Simulation summary

At the DFT-HSE06 level, Cs₂MgSiSe₄ in I4̄2m shows a computed minimum direct band gap of 3.77 eV.
According to DFT-HSE06, TlInThF₆ in P6̄ has a computed minimum direct band gap of 3.44 eV, a density of 6.86 g/cm3 and an energy above the lowest-energy combination of other phases of 60 meV atom⁻¹.
At the DFT-HSE06 level, K2MgHfSe4 in P2/m shows a computed minimum direct band gap of 1.79 eV.
At the DFT-HSE06 level, Sr₂NbN₃ in C2/c shows a computed minimum direct band gap of 3.45 eV, a density of 4.87 g/cm3 and an energy above the lowest-energy combination of other phases of -190 meV atom⁻¹.
At the DFT-HSE06 level, NaSrRe₃O₁₂ in P6₃/m shows a computed minimum direct band gap of 6.00 eV, a computed band gap including spin-orbit coupling of 5.95 eV, a density of 4.73 g/cm3 and an energy above the lowest-energy combination of other phases of -20 meV atom⁻¹.
At the DFT-HSE06 level, C₃NBr in P2₁/m shows a computed minimum direct band gap of 4.74 eV.
At the DFT-PBEsol level, K₂SnBr₆ (potassium hexabromostannate(IV)) in P1 shows a computed minimum direct band gap of 1.76 eV.
At the r2SCAN+rVV10 level, FeBr₃ (iron tribromide) in R3̄ shows a computed minimum direct band gap of 1.05 eV.
Measurements on BiSeI (Pnma) find a band gap of 1.29 eV (powder, diffuse reflectance) and a density of 7.16 g/cm³ (298 K, X-ray). Measurements on BiSeI (Pnma) find a smallest direct gap of 1.39 eV (film, room-temperature photoluminescence peak). At the HSE06+D3 level, BiSeI (bismuth selenide iodide) in Pnma shows a computed minimum direct band gap of 2.17 eV, a computed band gap including spin-orbit coupling of 1.39 eV, a density of 7.53 g/cm3 and an energy above the lowest-energy combination of other phases of -32 meV atom⁻¹.
According to DFT-HSE06, NaGaCr2O8 in C2/m has a computed minimum direct band gap of 3.69 eV.
According to r2SCAN+rVV10, LaSeBr in P21/c has a computed minimum direct band gap of 2.77 eV.
According to HSEsol, Rb₂PtS₂ in Immm has a computed minimum direct band gap of 3.02 eV, a density of 5.60 g/cm3 and an energy above the lowest-energy combination of other phases of -97 meV atom⁻¹.
In experiments on TlSbSe2 (monoclinic, P21), the band gap is 0.82 eV (single crystal). According to DFT-HSE06, TlSbSe₂ in P1̄ has a computed minimum direct band gap of 1.42 eV.
At the DFT-HSE06 level, CuGaI₄ in Pc shows a computed minimum direct band gap of 2.95 eV.
According to r2SCAN+U, Fe₅Ge₃O₁₂ in P1 has a computed minimum direct band gap of 1.02 eV.
At the HSEsol level, ordered Cs₀.₇₅Rb₀.₂₅Br in Pm3̄m shows a computed minimum direct band gap of 5.38 eV, a density of 3.68 g/cm3 and an energy above the lowest-energy combination of other phases of 7 meV atom⁻¹.